DFT results

| Formula | Symmetry | Method | Volume [Å³ per atom] | experiment |
|---|---|---|---|---|
| NbRh | Pmma | GGA-PBEsol | 15.3 | NbRh (P4/mmm): volume 15.38 Å³/atom (diffraction) |